Calculated properties

When Na2B4O7 (P-1) is measured, the volume is 11.34 Å³/atom (298 K, diffraction).
Q: What does PET-MAD (a learned potential that was trained on r2SCAN), at its own relaxed structure and not DFT's give for alpha-Na2B4O7 [P-1]?
A: The average volume per atom is 11.2 Å³/atom.

Task: estimate the PBE0 result for vacancy-ordered double perovskite Rb₂SnBr₆ [Fm3̄m, no. 225].
Answer: average volume per atom 35.7 Å³/atom

As measured, Zr2Co (I4/mcm) has a volume of 18.62 Å³/atom (diffraction).
Task: estimate the PET-OMat (a learned potential that was trained on PBE), at its own relaxed structure and not DFT's result for Zr₂Co [I4/mcm, no. 140].
Answer: average volume per atom 18.5 Å³/atom

Experiment gives Tl3AsSe3 (R3m) a volume of 28.50 Å³/atom (diffraction).
Q: What does r2SCAN+D3 give for Tl₃AsSe₃ [R3m, no. 160]?
A: The average volume per atom is 29.0 Å³/atom.

Task: estimate the r2SCAN+rVV10 result for Ru2VGe [Fm-3m].
Answer: average volume per atom 13.3 Å³/atom

Experiment gives PrLuSe3 (Cmcm) a volume of 25.67 Å³/atom (193 K, diffraction).
Q: What does r2SCANh give for PrLuSe₃ [Cmcm, no. 63]?
A: The average volume per atom is 26.4 Å³/atom.

In experiments on RbBa2P5O15 (Pc), the volume is 14.94 Å³/atom (173 K, diffraction).
Q: What does rVV10 give for RbBa₂P₅O₁₅ [Pc, no. 7]?
A: The average volume per atom is 15.2 Å³/atom.

Q: What does AM05 give for ScSI [Pmmn, no. 59] (remark: it relaxed far from the starting structure)?
A: The average volume per atom is 44.8 Å³/atom.

In the lab, Lu (P63/mmc) shows a volume of 29.69 Å³/atom (diffraction).
Q: What does revPBE give for Lu [P6₃/mmc, no. 194]?
A: The average volume per atom is 30.1 Å³/atom.

Q: What does PBE+D3 give for Ti₂AlN MAX phase?
A: The average volume per atom is 12.8 Å³/atom.

Task: estimate the r2SCANh result for CeRhIn₅ [P4/mmm, no. 123].
Answer: average volume per atom 23.6 Å³/atom

Measurements on PbF2 (Fm-3m) find a volume of 17.38 Å³/atom (diffraction).
Task: estimate the PBE+D3 result for PbF₂ [Fm3̄m, no. 225].
Answer: average volume per atom 17.7 Å³/atom

As measured, Ag3PO4 (P-43n) has a volume of 13.68 Å³/atom (diffraction).
Q: What does BLYP give for Ag3PO4 [P-43n]?
A: The average volume per atom is 14.9 Å³/atom.

In the lab, NaBr (Fm-3m) shows a volume of 26.65 Å³/atom (305 K, diffraction).
Q: What does r2SCAN+rVV10 give for NaCl-type NaBr?
A: The average volume per atom is 25.6 Å³/atom.

Experimentally, BaTe (Fm-3m) has a volume of 42.62 Å³/atom (diffraction).
Task: estimate the r2SCAN+D3 result for rock-salt BaTe.
Answer: average volume per atom 43.2 Å³/atom

In experiments on K3SbS4 (Cmc21), the volume is 29.12 Å³/atom (diffraction).
Q: What does r2SCAN+rVV10 give for K₃SbS₄ [Cmc2₁, no. 36]?
A: The average volume per atom is 28.4 Å³/atom.